TlGe<sub>2</sub>Sb (I-42d, No. 122) was studied in DFT (LDA), where its ΔH<sub>f</sub> equals 0.24 eV/atom.
Within DFT-HSE06, Sc2Co3Ga (R-3m) (at 5 GPa) is found to have a calculated E<sub>gap</sub> of 0.00 eV.
Within DFT (LDA), Ni<sub>3</sub>Cu (P4/mmm, No. 123) is found to have a calculated E<sub>gap</sub> of 0.00 eV.
HfZrO4 (Pc) (+1% biaxial strain in the (001) plane, other dimensions held) was studied in DFT-r2SCAN, where its static dielectric constant equals 25.4. When Hf0.5Zr0.5O2 (ferroelectric orthorhombic, Pca21) is measured, the static permittivity is 40 (film, 10 nm, C-V measurement).
GaAl4P5 (Imm2) (on the lattice of GaAl4As5) was studied in DFT-r2SCAN, where its calculated E<sub>gap</sub> equals 2.09 eV.
Within PET-OMAD-S+D3(BJ) (machine-learned potential), Sr2SBr2 (R-3m) is found to have a single-crystal elastic constant C44 of 11.33 GPa and a ν<sub>H</sub> of 0.285.
SnGe<sub>8</sub>Si<sub>3</sub> (P3m1, No. 156) was studied in HSEsol, where its volume equals 22.5 A^3/atom.
Within DFT-r2SCAN, Ba4MgTe5 (R-3m) is found to have a lowest optical-branch frequency at the BZ center (negative for an imaginary mode) of 32.39 cm-1.
Within DFT-r2SCAN, GeSi4C5 (Imm2) is found to have a volume of 10.6 A^3/atom.
KRhSe<sub>2</sub> (R-3m, No. 166) was studied in DFT-PBEsol, where its single-crystal elastic constant C13 equals 35.95 GPa, its single-crystal elastic constant C33 equals 67.37 GPa, its single-crystal elastic constant C44 equals 28.66 GPa, its ν<sub>H</sub> equals 0.276, its longitudinal sound speed in the polycrystalline material equals 4.203 km s⁻¹ and its speed of sound (shear waves, polycrystal) equals 2.339 km s⁻¹.
Within AM05, Ni2GaGe (P63/mmc) is found to have an average DOS within approximately ±0.2 eV of the Fermi level of 0.316 states/eV per atom.
Within DFT (LDA), Sc<sub>4</sub>CuAgGa<sub>6</sub> (Fmm2, No. 42) (remark: doubtful: it includes the strain energy of another functional's geometry) is found to have a formation energy referenced to the Pmm2 phases of Sc<sub>2</sub>CuGa<sub>3</sub> and Sc<sub>2</sub>AgGa<sub>3</sub> of 3.383 meV atom⁻¹.
BeZn2STeSe (C2) was studied in vdW-DF3-opt1, where its conduction-band effective mass equals 0.16 m_e.
Within DFT-r2SCAN, A15 Ti<sub>3</sub>Ir is found to have an average DOS within approximately ±0.2 eV of the Fermi level of 1.248 states/eV per atom.
Within DFT-HSE06, YScO<sub>4</sub> (Cm, No. 8) (at 9 GPa) is found to have a volume of 11.1 A^3/atom.
BeCdGeO<sub>4</sub> (I-4, No. 82) was studied in DFT-r2SCAN, where its volume equals 12.0 A^3/atom.
Within DFT-PBEsol, Cs<sub>4</sub>TlCl<sub>5</sub> (I4, No. 79) (+1.2% uniaxial strain along [100]) is found to have a static dielectric constant of 9.4.
Nb2TiCN2 (I4/mmm) was studied in PET-OMat-S (machine-learned potential), where its volume equals 10.9 A^3/atom.
Within DFT-PBEsol, In<sub>2</sub>CuAu (Amm2, No. 38) (remark: without LO-TO splitting) is found to have an ω<sub>max</sub>(Γ) of 150 cm-1.
Within DFT-HSE06, calcite (CaCO<sub>3</sub>) is found to have a calculated E<sub>gap</sub> of 7.11 eV.
Within TASK, Mg<sub>4</sub>PdAg<sub>2</sub> (R-3m, No. 166) is found to have a calculated E<sub>gap</sub> of 0.00 eV.
ordered Cs<sub>0.5</sub>Rb<sub>0.5</sub>K<sub>0.5</sub>Na<sub>0.5</sub>S (Pmm2, No. 25) was studied in r2SCAN+D3(BJ), where its static dielectric constant equals 9.5.
Within SOGGA, Na<sub>2</sub>YAgI<sub>2</sub>Br<sub>4</sub> (P1, No. 1) is found to have a ΔH<sub>f</sub> of -1.43 eV/atom.
Within r2SCAN-L, Ta<sub>2</sub>TiAl<sub>9</sub> (Fmmm, No. 69) is found to have an average DOS within approximately ±0.4 eV of the Fermi level of 0.264 states/eV per atom.